tetraarsenic triselenide (#166)
functional: r2SCAN+D3(BJ)
atomic volume: 23 Å³/atom

LiSbO3 (R-3c)
functional: r2SCANh
atomic volume: 10 Å³/atom
expt.: LiSbO3 (Pnna): volume = 10.78 Å³/atom (diffraction)

TlSe-type InGaSe2 (I4/mcm)
functional: HSE06
atomic volume: 26 Å³/atom

copper germanium selenide (#36), ε_biax = -1.5% in the (010) plane
functional: r²SCAN
atomic volume: 21 Å³/atom
expt.: unstrained Cu2GeSe3 (Cc): volume = 21.48 Å³/atom (293 K, diffraction)

C16H12N8O2 (#2)
functional: rVV10
atomic volume: 10 Å³/atom

vanadium diarsenide (#139)
functional: LDA
atomic volume: 15 Å³/atom

C12H12S4 (#14)
functional: HSE06+D3(BJ)
remark: doubtful: the cell isn't fully relaxed
atomic volume: 10 Å³/atom
expt.: volume = 10.66 Å³/atom (296 K, diffraction)

CrNiF6 (R-3)
functional: r²SCAN
atomic volume: 11 Å³/atom